Crystal; Symmetry; Case; Method; Remark; Result; observed
L12 CuNi3; -; -; WC; -; "average DOS within approximately ±0.4 eV of the Fermi level 1.369 states/eV per atom; electron spin polarization in an energy window around EF -54.32 %; largest atomic spin magnetic moment 0.505 Bohr magnetons"; -
(111) Cu3Au-type TiZn3 surface; -; 6.7 Å slab; DFT-PBEsol; -; "average nearest-neighbor distance ⟨dNN⟩ 2.678 Å; extent of the slab's atomic coordinates along the surface normal 4.472 Å; smallest interatomic separation 2.647 Å"; -
rock-salt HfN; -; -; DFT (LDA); -; "a-axis length 4.465 Å; calculated density 14.36 g/cm³; average nearest-neighbor distance ⟨dNN⟩ 2.233 Å; smallest interatomic separation 2.233 Å"; a = 4.518 Å (fcc), density = 13.8 g/cm³
(110) TiTaRuCo surface; P4mm, No. 99; 8.7 Å slab; DFT-PBE; -; magnetic moment per atom 0.15 μ_B/atom; -
IrSn4; Ccce; (110) surface, 5.6 Å film; DFT-r2SCAN; -; work function Φ 4.39 eV; -
(11-20) Hg2ZnS2Se surface; P3m1, No. 156; 8.3 Å slab; HSEsol; -; EA 4.52 eV; -
Ga2AlSb3; P3m1; neutral Sb vacancy (site 2 of 6), 36-atom cell; r2SCAN+D4; -; calculated energy separation between the highest filled and lowest empty states 0.000 eV; -
RuAl; R-3m; neutral Ru vacancy, under -1.5% of biaxial strain in the (111) plane, 32-atom cell, Ru-rich; DFT-PBE; doubtful: it includes the strain energy of another functional's geometry; energy of formation 1.39 eV; -
YInN2; P4/mmm, No. 123; -; rev-vdW-DF2; -; calculated band gap 0.00 eV; -
Cu2GeTe3; Imm2; (100) surface, 6.4 Å film; DFT-PBEsol; -; average DOS within approximately ±0.2 eV of the Fermi level 0.738 states/eV per atom; -
Ti12AlIn3N4; Im-3m; C substituting for N, 12.5% C; DFT-PBE; -; average DOS within approximately ±0.4 eV of the Fermi level 0.988 states/eV per atom; -
Ge5C3; Cm, No. 8; As_C defect (site 2 of 3), with 11.1% arsenic; DFT-PBE; -; average DOS within approximately ±0.4 eV of the Fermi level 0.180 states/eV per atom; -
SnGeSb2Te5; Cm, No. 8; -; DFT-PBEsol; -; enthalpy of formation -0.10 eV atom⁻¹; -
(100) In2PBr surface; Pmn21, No. 31; 8.3 Å slab; DFT-PBEsol; -; ionization potential (IP) 4.97 eV; -
(110) LaPt2Si2 surface; P4/nmm, No. 129; 6.4 Å slab; DFT-r2SCAN; -; "average nearest-neighbor distance ⟨dNN⟩ 2.563 Å; extent of the slab's atomic coordinates along the surface normal 4.395 Å; smallest interatomic separation 2.376 Å"; -
(100) monoclinic CoGe surface; -; 11.4 Å slab; DFT-PBEsol; -; average DOS within approximately ±0.2 eV of the Fermi level 0.728 states/eV per atom; -
(100) ordered In0.5Ga0.5P surface; Pmn21, No. 31; 8.0 Å slab; DFT (LDA); doubtful: it includes the strain energy of another functional's geometry; surface energy γ 0.73 J m-2; -
Ti; Fm-3m; -; revTPSS; -; "average DOS within approximately ±0.4 eV of the Fermi level 1.663 states/eV per atom; direction-averaged Drude plasma frequency 5.725 eV; direction-averaged ρλ 5.618 10⁻¹⁶ Ω m²"; Ti (P63/mmc): plasma energy = 2.52 eV (Drude fit by eye to infrared optical constants)
CoMg2Zn2O5; Imm2, No. 44; -; DFT-PBE; -; V/N 9.8 A^3/atom; -
W2MoS4Se2; Cm, No. 8; neutral Vac_S defect (site 1 of 4), vs. pure elements, 27 atoms/cell; PBE+D3(BJ); -; energy of formation 3.30 eV; -
Sb2STe2; P1; Bi substituting for Sb (site 4 of 6), 1 in 12; MACE-MPA-0+D3(BJ) (machine-learned potential); -; energy of substitution -0.19 eV; -
SiO2; -; (001)-cut slab, film thickness ~9 Å; SCAN; -; EA 4.49 eV; -
Na3PaF8; I4/mmm, No. 139; Cd_Na defect (site 1 of 2), 1 out of 6; DFT-PBEsol; -; "a-axis length 5.471 Å; cell length c 10.93 Å; average nearest-neighbor distance at the 8-coordinate dopant site 2.332 Å; lattice volume change on a per-atom basis 1.257 %"; -
AlNb2; P63/mmc; (11-20) surface, 9.3 Å film; DFT-PBEsol; -; surface energy γ 2.20 J m-2; -